rSCAN predicts that V_Al^{0} (next to 3 Al, 1 Ga and 8 Ti) in Al3 Ga1 Ti4 (Cmmm) (32 atoms per supercell, pure elements as reference) (remark: doubtful: it includes the strain energy of another functional's geometry) has an E_form of 2.78 eV.
PBEsol gives Si_i^{0} in beta-tin Si (I4_1/amd) (32-atom simulation cell) a largest atomic shift in the host crystal of 0.556 angstrom.
r2SCAN predicts that Hf1 O8 Ti3 (Amm2) has an average high-frequency dielectric constant of 5.448 and a polarization-averaged long-wavelength refractive index of 2.334.
PBE+D2 gives Sb substituting for Sn (next to 6 Se) in Sn2SSe3 (P3m1) (1 in 8) (remark: doubtful: it includes the strain energy of another functional's geometry) a substitutional energy of 0.86 eV.
r2SCAN gives a (10-10)-oriented C2 Nb1 Ti1 surface (R-3m) (thickness t = 3.6 Å) a DOS within ~0.2 eV of EF of 0.350 states/eV per atom.
PBEsol gives Sb_Si (site 4 of 4) in Ge5 Si4 Sn1 (Cm) (substitution level 1/12) a substitutional energy of 0.67 eV.
PET-OMAD-S (machine-learned potential) gives a (0001)-oriented C2 Zr3 surface (R-3c) (thickness t = 5.4 Å) a surface energy per unit area of 1.99 J m⁻².
PBEsol gives Co2 In1 Zr2 (P4/mbm) a cell length a of 7.094 angstrom, a unit-cell parameter c of 3.261 angstrom, a density ρ of 8.400 g/cm^3, a nearest-neighbor distance averaged over all atoms of 2.630 angstrom and a smallest interatomic separation of 2.551 angstrom. Experiment gives it a = 7.205, c = 3.316 Å (powder, X-ray diffraction).
PBEsol predicts that the (100) surface of Pt2GeSi (Pmn21) (7.3 Å film) has a DOS within ~0.2 eV of EF of 0.399 states/eV per atom.
PW91 predicts that V_Cd^{0} (next to 4 Te) in Cd3 Se1 Te2 (P6_3mc) (36-atom simulation cell) (remark: doubtful: the moment doesn't fit the electron count, so bands are partly filled on this k-mesh) has a computed E_gap (HOMO-LUMO) of 0.000 eV.
HSE06@PBE gives a freestanding sheet of S7 Se1 W4 (R3m) (2-layer stack) a computed bandgap energy of 1.87 eV.
r2SCAN gives Heusler MnNi2Sb (Fm-3m) a DOS within ~0.2 eV of EF of 0.479 states/eV per atom, a mean carrier speed at the Fermi energy of 5.003 10⁵ m/s, a spin polarisation in the vicinity of the Fermi level of -14.30 % and a largest single-site spin moment (m_max) of 3.847 μB.
PBEsol predicts that Cd3 Ge1 S4 (R3m) has an enthalpy of formation of -0.49 eV per atom.
r²SCAN+D3(BJ) predicts that a neutral S vacancy (site 3 of 3) in Hf2Sn2S3Se5 (Pm) (24-atom cell, from the pure elements) (remark: doubtful) has an E_form of 1.96 eV.
revPBE gives H6 Hf1 Ti3 Zr2 (Pm) a computed bandgap energy of 0.00 eV.
PBE+D3(BJ) predicts that Hf2 S6 Ti1 (C2/m) has a volume of 20.4 Å^3/atom.
PBEsol gives a (0001) slab of Y (about 11 Å thick, with hafnium in place of the outermost yttrium) an electron work function of 4.00 eV.
PBEsol gives O_N (next to 3 Al and 1 In) in Al1 In1 N2 (Cm) (1 in every 16, with +1% equibiaxial strain parallel to (10-10) in the ordered crystal's frame) a substitutional energy of -1.58 eV.
PBE+D3(BJ) predicts that a freestanding sheet of Se2 Zr1 (P6_3/mmc) (5-layer stack) has an energy of cleavage of 0.46 J m⁻².
LDA gives H_i^{0} in tetragonal Zn2TiO4 (28-atom simulation cell) a computed largest energy gap near the Fermi level of 2.258 eV and a computed E_gap (HOMO-LUMO) of 0.000 eV. When undoped Zn2TiO4 (cubic inverse spinel, Fd-3m) is measured, the optical gap is 3.44 eV (direct Tauc plot, phase assigned within multiphase powder, diffuse reflectance Tauc plot).
PBEsol gives a neutral C interstitial in Si4Ge3C (P-43m) (32-atom cell, from the pure elements) an E_form of 2.23 eV.
PBE gives Cd2SiO4 (Pbam) a cell length a of 5.490 angstrom, a lattice parameter b of 9.742 angstrom, a unit-cell parameter c of 2.948 angstrom, a density ρ of 6.675 g/cm^3, a nearest-neighbor distance averaged over all atoms of 1.960 angstrom and a smallest interatomic separation of 1.775 angstrom.
PBE gives WN (P63mc) a DOS within ~0.4 eV of EF of 0.657 states/eV per atom.
r2SCAN predicts that V_N^{0} (site 4 of 6) in Al1 Ga1 N2 (Cm) (36 atoms per supercell, pure elements as reference) has an E_form of 6.50 eV.
SevenNet-l3i5 (machine-learned potential) gives Pt2Ni2GeSi (P3m1) a Voigt–Reuss–Hill shear modulus of 34.83 GPa, a VRH-averaged elastic modulus E of 97.36 GPa, a c11 of 254.5 GPa, a c12 of 177.4 GPa, a c13 of 132.1 GPa and a c33 of 148.9 GPa.
PW91 predicts that a freestanding sheet of Hf2 S2 Se4 Zr1 has an EA of 5.18 eV.
PBEsol predicts that Si4 Ta1 W1 (Cmmm) has an enthalpy of formation of -0.48 eV per atom.
PBE predicts that Co1 Ni1 Si4 (P-1) has a DOS within ~0.4 eV of EF of 0.185 states/eV per atom.
PBEsol gives a (010)-oriented Al4 Ta1 Ti1 surface (Amm2) (thickness t = 7.8 Å) a surface energy per unit area of 1.95 J m⁻².
LDA predicts that SnSi4CGe4 (Cm) has a DOS within ~0.4 eV of EF of 0.117 states/eV per atom.
HSE06@PBE predicts that a freestanding sheet of gamma-GaSe (1L nanosheet) has an EA of 3.34 eV. Experimentally, GaSe (phase not stated) has an electron affinity of 3.35 eV.
PBE gives BeCo (Pm-3m) a net spin moment of 0.17 μB per atom.